Formula & Space group & Case & Method & Remark & Result & experiment \\
\hline
CCl2F3I & Cmce & +1.2% uniaxial strain along [001] & r2SCAN+D3(BJ) & - & lattice constant a 6.860 Å; lattice constant b 7.988 Å; lattice constant c 21.59 Å; density 2.996 g/cm³; mean distance to the nearest neighbour 1.783 Å; shortest distance from F to its first shell of neighbours 1.310 Å & - \\
Pb5SnSe6 & P-3m1 & +3% uniaxial strain along [0001] & HSE06 & - & lattice constant a 4.302 Å; lattice constant c 21.94 Å; density 7.691 g/cm³; mean distance to the nearest neighbour 3.078 Å; shortest distance from Sn to its first shell of neighbours 3.035 Å; longest distance from Sn to its first shell of neighbours 3.035 Å & - \\
SrMgGa4 & P6/mmm & - & r2SCAN & - & lattice constant a 4.527 Å; lattice constant c 7.215 Å; density 5.067 g/cm³; mean distance to the nearest neighbour 2.806 Å & - \\
2H-barium nickelate & - & (11-20) biaxial strain, ε = +2% & HSE06 & - & lattice constant a 5.714 Å; lattice constant c 4.874 Å; density 5.975 g/cm³; mean distance to the nearest neighbour 2.055 Å; shortest distance from Ni to its first shell of neighbours 1.868 Å; longest distance from Ni to its first shell of neighbours 1.869 Å & unstrained BaNiO3 (2H hexagonal perovskite, P63/mmc): a = 5.64, c = 4.81 Å (powder, 300 K, XRD) \\
InGaP2 & P3m1 & -3% biaxial strain in the (0001) plane & r2SCAN & - & lattice constant a 3.879 Å; lattice constant c 20.14 Å; density 4.678 g/cm³; mean distance to the nearest neighbour 2.396 Å; shortest distance from Ga to its first shell of neighbours 2.348 Å; longest distance from Ga to its first shell of neighbours 2.375 Å & - \\
cubic scandium dodecaboride & - & at a pressure of 3 GPa & r2SCAN & - & lattice constant a 7.371 Å; density 2.897 g/cm³; mean distance to the nearest neighbour 1.763 Å; shortest distance from Sc to its first shell of neighbours 2.738 Å; longest distance from Sc to its first shell of neighbours 2.738 Å; change in volume -1.296 % & ScB12 (UB12 type, Fm-3m) at ambient pressure: a = 7.422 Å (X-ray powder diffraction); ScB12 (cubic, Fm-3m) at ambient pressure: density 2.836 g/cm³ (X-ray density) \\
NbOBrI2 & C2/m & at 2 GPa & HSE06+D3 & - & lattice constant a 13.58 Å; lattice constant b 3.809 Å; lattice constant c 11.83 Å; density 5.412 g/cm³; mean distance to the nearest neighbour 2.349 Å; shortest distance from Nb to its first shell of neighbours 1.909 Å & - \\
Sr3SnHf2O9 & P4/mmm & at 1.5 GPa & r2SCAN & - & lattice constant a 4.087 Å; lattice constant c 12.21 Å; density 7.184 g/cm³; mean distance to the nearest neighbour 2.204 Å & - \\
MoIrCo5Al & Amm2 & - & r2SCAN & - & lattice constant a 4.100 Å; lattice constant b 5.104 Å; lattice constant c 8.888 Å; density 10.89 g/cm³; mean distance to the nearest neighbour 2.471 Å; shortest distance from Mo to its first shell of neighbours 2.450 Å & - \\
BaSrIrMg & R3m & (0001) biaxial strain, ε = +1.2% & r2SCAN & - & lattice constant a 4.603 Å; lattice constant c 24.87 Å; density 4.819 g/cm³; mean distance to the nearest neighbour 2.997 Å; shortest distance from Ba to its first shell of neighbours 3.388 Å; longest distance from Ba to its first shell of neighbours 3.410 Å & - \\
WS3 & Pm-3m & -0.5% uniaxial strain along [111] & r2SCAN & doubtful: the k-mesh, or the interpolation on it, may be too coarse & lattice constant a 4.664 Å; density 4.582 g/cm³; mean distance to the nearest neighbour 2.332 Å; shortest distance from S to its first shell of neighbours 2.332 Å; longest distance from S to its first shell of neighbours 2.332 Å; mean transverse strain 0.189 % & - \\
BaPb3 & R-3m & +0.75% strain applied along the [0001] axis & r2SCAN & - & lattice constant a 7.377 Å; lattice constant c 26.30 Å; density 9.149 g/cm³; mean distance to the nearest neighbour 3.381 Å; shortest distance from Ba to its first shell of neighbours 3.689 Å; longest distance from Ba to its first shell of neighbours 3.770 Å & unstrained BaPb3 (Mg3In type, R-3m): density 9.62 g/cm³ (single crystal, X-ray density, single-crystal X-ray diffraction); unstrained BaPb3 (hR36, R-3m): a = 7.298, c = 25.765 Å \\